First-principles data

We ran r2SCAN on perovskite PrScO3 and found that its heat of formation is -3.77 eV atom⁻¹.
When K7AsS2 in Pnma, no. 62 is calculated with HSE06+D3, the heat of formation is -0.93 eV atom⁻¹.
When KZr30Ge6Si2N10Te4 in Amm2, no. 38 is calculated with r2SCAN, the heat of formation is -1.29 eV atom⁻¹.
When eta-Hf4Co2N is calculated with r2SCAN, the heat of formation is -0.79 eV atom⁻¹.
When Zn26SnTe27 (zinc tin telluride) in Cm, no. 8 is calculated with r2SCAN+rVV10, the heat of formation is -0.50 eV atom⁻¹.
We ran r2SCAN+rVV10 on Hf4AlSb2N2 in P63/mmc (no spin) and found that its heat of formation is -1.06 eV atom⁻¹.
When Ba12Sr5RhU6O36 in P-1 is calculated with HSE06, the heat of formation is -3.12 eV atom⁻¹.
When the Th-Pt compound ThPt12 in Immm, no. 71 is calculated with r2SCAN, the heat of formation is -0.34 eV atom⁻¹.
We ran r2SCAN on In2Ga4O9 (indium gallium oxide) in P6_3/mcm, no. 193 and found that its heat of formation is -1.98 eV atom⁻¹.
We ran r2SCAN on In3Zr6N4 in P63/mmc and found that its heat of formation is -1.30 eV atom⁻¹.
When SnTaO3 (tin tantalum oxide) in Fd-3m, no. 227 is calculated with r2SCAN, the heat of formation is -2.31 eV atom⁻¹.
We ran r2SCAN+U on Al2WO6 (aluminum tungsten oxide) in Pbcn, no. 60 and found that its heat of formation is -2.85 eV atom⁻¹.
We ran r2SCAN+rVV10 on LaInSb (lanthanum indium antimonide) in P4/nmm, no. 129 (without spin polarization) and found that its heat of formation is -0.97 eV atom⁻¹.
When Ni2IrPt2Cu9Ga2 in P2/m is calculated with r2SCAN+rVV10, the heat of formation is -0.14 eV atom⁻¹.
We ran HSE06+D3 on ordered CuAlTe0.5Se1.5 in Fmm2, no. 42 and found that its heat of formation is -0.64 eV atom⁻¹.
When Ag5Al3F14 (silver aluminum fluoride) in P4/mnc, no. 128 is calculated with r2SCAN+D4, the heat of formation is -2.67 eV atom⁻¹.
We ran r2SCAN on Co2SeS3 in P21 and found that its heat of formation is -0.41 eV atom⁻¹.
When K2Ca3Pt9P7 (potassium calcium platinum phosphide) in P-6, no. 174 is calculated with r2SCAN+rVV10, the heat of formation is -0.75 eV atom⁻¹.
We ran r2SCAN+rVV10 on Ga8RhO12F3 in P-3, no. 147 and found that its heat of formation is -2.10 eV atom⁻¹.
When K3SbTe3 in R3m, no. 160 is calculated with HSE06+D3, the heat of formation is -0.85 eV atom⁻¹.
We ran r2SCAN on SrCu2Ga in R-3m and found that its heat of formation is -0.28 eV atom⁻¹.
When Li2S (Fm-3m) is measured, the formation enthalpy is -440 kJ/mol (298 K, thermochemical tables). We ran r2SCAN on antifluorite Li2S in Fm-3m and found that its heat of formation is -1.51 eV atom⁻¹.
As measured, GaN (P63mc) has a formation enthalpy of -160 kJ/mol. When GaN (gallium nitride) is calculated with r2SCAN, the heat of formation is -0.65 eV atom⁻¹.
When Ba5Ge3 (barium germanide) in I4/mcm, no. 140 is calculated with r2SCAN, the heat of formation is -0.64 eV atom⁻¹.
We ran r2SCAN on the Mg-Hf-Pd compound Mg4HfPd4 in I4/mmm, no. 139 and found that its heat of formation is -0.66 eV atom⁻¹.
When CsPd4Se2Cl4 in P-42m, no. 111 is calculated with r2SCAN, the heat of formation is -0.84 eV atom⁻¹.
We ran r2SCAN on LiRuTeO6 in P-31c and found that its heat of formation is -1.25 eV atom⁻¹.
We ran HSE06 on KLiCuPO4 in P1, no. 1 and found that its heat of formation is -2.01 eV atom⁻¹.
When LuTi5Pt5AuGe6 in Cm, no. 8 is calculated with r2SCAN, the heat of formation is -0.91 eV atom⁻¹.
We ran r2SCAN on the Ni-Pt compound NiPt3 in P-3m1, no. 164 and found that its heat of formation is -0.09 eV atom⁻¹.
When Rb6Ta5V5O28 in Pm is calculated with r2SCAN, the heat of formation is -2.75 eV atom⁻¹.
We ran r2SCAN on Ti2OsO6 (titanium osmium oxide) in Pbcn, no. 60 and found that its heat of formation is -2.50 eV atom⁻¹.